DFT results

At the PET-OMat-S (machine-learned potential) level, the (11-20) surface of InGa3C3 in P-6m2 (3.4 Å film) shows a γ_surf of 1.02 J/m².

According to GGA-PBE, the (110) surface plane of AlInAsSb in P2221, no. 17 (8.8 Å slab) has a γ_surf of 0.42 J/m².

At the GGA-PBEsol level, β-Si3N4 shows a formation enthalpy of -1.26 eV per atom. When Si3N4 (P63/m) is measured, the formation enthalpy is -828 kJ/mol (powder, 298.15 K, fluorine combustion calorimetry).

According to LAK, Al4As3P in P-43m, no. 215 has a mean atomic volume of 22.8 Å³/atom.

According to PBE+D3(BJ), the (110) surface plane of CdMgSe2 in I-42d, no. 122 (6.4 Å slab) has an electron affinity of 3.58 eV.

At the r²SCAN level, TaWS4 in P-6m2, no. 187 shows a DOS within ~0.4 eV of EF of 0.322 states/eV per atom.

At the LAK level, a neutral Al vacancy (site 1 of 2) in Al3Sc5N8 in Cmm2, no. 35 (relative to the pure elements, supercell of 32 atoms) (remark: doubtful: it includes the strain energy of another functional's geometry) shows an energy of formation of 8.25 eV.

At the r²SCAN level, SnGe4Si7 in Cm, no. 8 shows a theoretical largest gap near EF of 0.402 eV and a theoretical energy gap between occupied and unoccupied states of 0.402 eV.